Computed values

r2SCAN meta-GGA predicts that Hf3Fe2Ni in P4/mmm has a density of states within about 0.4 eV of the Fermi level of 0.694 states/eV per atom.
rev-vdW-DF2 predicts that MgSn5O6 in P4mm has a mean electron effective mass of 0.40 m_e.
OFR2 predicts that V6N in P-31m (remark: doubtful: it includes the strain energy of another functional's geometry) has a formation energy of -0.34 eV/atom.
DFT (PBEsol) gives NbZrInC in P-3m1 an elastic constant C33 of 257.5 GPa, an elastic constant C44 of 97.78 GPa, a Poisson's ratio (Hill average) of 0.229, a longitudinal speed of sound in a polycrystal of 6.026 km/s, a transverse speed of sound in a polycrystal of 3.573 km/s and an elastic Debye temperature of 461.5 K.
In the lab, WO3 (P4/ncc) shows a volume of 13.74 Å³/atom (diffraction). DFT (PBEsol) gives tetragonal WO3 in P4/ncc (remark: doubtful: the cell's symmetry or starting geometry may have kept it from a lower structure) a volume of 13.9 Å³/atom.
HSE06 hybrid DFT gives Ag8SbP2 in C2/m a calculated band gap of 0.00 eV.
In experiments on MgO (Fm-3m), the band gap is 7.6 eV. N12-SX gives MgO in Pm-3m a calculated smallest direct gap of 5.711 eV.
HSE06+D3 predicts that Sb2AsS2 in C2/m ((001) biaxial strain, ε∥ = +2.25%, ε⊥ = 0) has a mean distance to the nearest neighbour of 2.448 Å, a shortest distance from S to its first shell of neighbours of 2.422 Å and a longest distance from S to its first shell of neighbours of 2.715 Å.
r2SCAN meta-GGA predicts that Mn6Fe3Co2Ni in Cc has a volume of 10.1 Å³/atom.
r2SCAN meta-GGA gives In2Bi3Sb in P-6m2 (remark: doubtful: the k-mesh, or the interpolation on it, may be too coarse) a lattice constant a of 5.701 Å, a lattice constant c of 6.503 Å, a density of 8.876 g/cm³, a mean distance to the nearest neighbour of 3.238 Å, a shortest distance from Bi to its first shell of neighbours of 3.252 Å and a longest distance from Bi to its first shell of neighbours of 3.680 Å.
DFT (PBEsol) gives Fe4Pt2Au3 in Imm2 a formation energy of 0.05 eV/atom.
TM gives MgSiB4 in Pmmm a density of states within about 0.4 eV of the Fermi level of 0.169 states/eV per atom.